DFT results

[DFT-r2SCAN] silver aluminum indium telluride (Ag₂AlInTe₄) in No. 82, under biaxial strain of -0.8% in the (001) plane: energy relative to the unstrained cell = 0.577 meV/atom, mean in-plane stress, positive in tension = -0.352 GPa
[DFT-r2SCAN] potassium manganese antimonide (KMnSb) in No. 129: transverse speed of sound in a polycrystal = 2.005 km/s, elastic Debye temperature = 214.2 K
[DFT-PBE] beta-LiGaO₂, under biaxial strain of +1% in the (010) plane: longest distance from Li to its first shell of neighbours = 2.027 Å, strain normal to the (010) plane = -0.784 %
[DFT-HSE06] InGaNAs in P3m1: calculated band gap = 0.00 eV
[DFT-PBEsol] intermetallic PtSn₄ in No. 68, under biaxial strain of -1% in the (001) plane: volume = 23.1 Å³/atom [measured: unstrained PtSn4 (Ccce): volume = 23.39 Å³/atom (diffraction)]
[DFT-PBEsol] Nb₃Mo₃C₂N₄ in No. 164: formation energy = -0.53 eV/atom
[DFT (LDA)] hexagonal close-packed Zr: density of states within about 0.2 eV of the Fermi level = 1.045 states/eV per atom, mean Fermi velocity = 3.321 10⁵ m/s
[RPBE] Ga2AlBN4 in P-6m2: calculated smallest direct gap = 1.607 eV
[DFT-PBEsol] barium strontium silicide (BaSrSi₄) in No. 119, under biaxial strain of -1.5% in the (001) plane: volume = 22.9 Å³/atom
[DFT-PBE] Pt in No. 225: elastic constant C44 = 64.90 GPa [measured: C44 = 76.5 GPa (fcc)]
[GW (G₀W₀@PBEsol)] Sc3LaO6 in R3, on the lattice of Sc3InO6: calculated band gap = 6.47 eV
[EAM (force field)] TiTaW2Mo4 in R-3m: elastic constant C44 = 104.5 GPa
[PBE+D3(BJ)] t-BaSnF₄, +2% [110] uniaxial strain: lattice constant a = 4.428 Å, lattice constant c = 10.79 Å, density = 5.215 g/cm³, mean distance to the nearest neighbour = 2.345 Å, shortest distance from F to its first shell of neighbours = 2.090 Å, longest distance from F to its first shell of neighbours = 2.642 Å [measured: unstrained BaSnF4 (tetragonal, P4/nmm): a = 4.356, c = 11.289 Å, density = 5.15 g/cm³ (X-ray density)]
[DFT-PBE] intermetallic NiMn in No. 38, pressurized to 5 GPa: density of states within about 0.4 eV of the Fermi level = 1.242 states/eV per atom, largest spin moment on one atom = 1.899 μB
[DFT (LDA)] GaBAsP in R3m, +1.5% uniaxial strain along [1-100]: energy relative to the unstrained cell = 2.139 meV/atom, uniaxial stress, positive in tension = 2.777 GPa
[DFT-PBE] lead hafnium niobium sulfide (Pb₂HfNbS₆) in No. 25: formation energy = -0.82 eV/atom
[DFT-PBEsol] argutite (GeO₂), pressurized to 10 GPa: change in volume = -3.917 %
[MACE-MPA-0 (machine-learned potential)] intermetallic Ru₅Pt in No. 59, under biaxial strain of -0.75% in the (001) plane: volume = 13.9 Å³/atom
[WC] GaBNP in P3m1, at 15 GPa (remark: without LO-TO splitting): highest zone-center phonon = 983 cm-1
[DFT-PBE] Cu2CoSnS4 in Fmm2, +1% uniaxial strain along [001]: magnetic moment = 0.00 μB/atom
[DFT-r2SCAN] Li₂In₂SeS₃ in No. 5: electron effective mass = 0.30 m_e
[PBE0@PBE] CaCl2 in Fm-3m: calculated smallest direct gap = 7.176 eV [measured: CaCl2 (Pnnm): band gap = 10.5 eV (single crystal, XPS and quantum yield)]
[MACE-MPA-0 (machine-learned potential)] CaCeZr2O7 in Imma, +3% biaxial strain in the (100) plane, other dimensions held: energy relative to the unstrained cell = 23.67 meV/atom, mean in-plane stress, positive in tension = 8.499 GPa
[DFT-PBEsol] tungsten selenide (WSe₃) in No. 127: formation energy = 0.12 eV/atom